DFT results

| compound | space group | system | method | result | measured |
|---|---|---|---|---|---|
| LaAg4Si2 | Cmmm, No. 65 | - | r²SCAN, from the optical spectrum | plasma frequency ω_p of the free electrons 5.08 eV | - |
| Ti2ZnC | P63/mmc | - | DFT-r2SCAN | formation energy -0.6 eV/atom | - |
| Ti2Ag | I4/mmm | - | DFT-PBEsol | resistivity of a square wire of width 8 nm at 300 K 29.5 μΩ cm | - |
| La6MoO12 | R-3, No. 148 | - | DD-r²SCANH with spin-orbit coupling | lowest direct band-to-band transition energy minus band gap in DD-r2SCANH 0.03 eV | - |
| AgSbSe | Pnma, No. 62 | - | r²SCAN+rVV10 | formation energy -0.1 eV/atom | - |
| Zn4Se3S | I-42m, No. 121 | temperature: 300, bands: hse06, carriers: electrons, doping: 19 | perturbation theory (r²SCAN) | high-frequency dielectric constant ε_∞ used in the AMSET calculation 6.1 | - |
| YVO4 | I41/amd, No. 141 | - | DFT-r2SCAN | electronic contribution to the dielectric constant from r2SCAN 3.98 | - |
| Zr4N5 | C2/m, No. 12 | - | phonons alone in PBEsol, at 300 K | electron mean free path at 300 K 4.8 nm | - |
| K4CoMo3O12 | P-1, No. 2 | temperature: 300 | Boltzmann equation in PET-OMat, on a structure that the potential relaxed and DFT didn't | mean ratio of phonon linewidth to phonon frequency at 300 K from the Boltzmann equation with MLIP force constants 22.30 % | - |
| NaSbTe2 | R-3m, No. 166 | - | HSE06, on the structure from r²SCAN+rVV10, of the electrons alone, at long wavelengths | birefringence at the HSE06 level 1.353; refractive index from the HSE06 hybrid functional 3.748 | - |
| Cs3SCl | Pnma, No. 62 | - | DFT-r2SCAN | net spin moment 0.0 μB/atom | - |
| Ga2VO4 | Imma, No. 74 | - | Boltzmann equation in the hybrid HSE06 | relative weight of the Wigner coherence term in κ_lat at 300 K (BTE with the HSE06 hybrid functional) 1.63 %; mode-averaged relative phonon linewidth ⟨Γ/ω⟩ (HSE06 + BTE, 300 K) 1.17 % | - |
| ZnV2O4 | I41/a, No. 88 | - | r²SCAN+U | largest atomic magnetic moment 1.50 μ_B; net magnetization 0.00 T; FM stabilisation energy against the most favourable competing order -27 meV per magnetic atom | ZnV2O4 (Fd-3m): ordered moment = 0.65 μB (for V, in the slightly tetragonal phase below 51 K, at 1.8 K, by neutron diffraction, on a powder) |
| Mn5B3 | I4/mcm, No. 140 | - | DFT-r2SCAN | theoretical E_g 0.0 eV | - |
| Ca5VO6 | C2/m, No. 12 | - | r²SCAN+U | theoretical minimum vertical gap between the valence and conduction bands 2.41 eV | - |
| Y7Rh3 | P63mc, No. 186 | - | DFT-r2SCAN | net spin moment 0.0 μB/atom | - |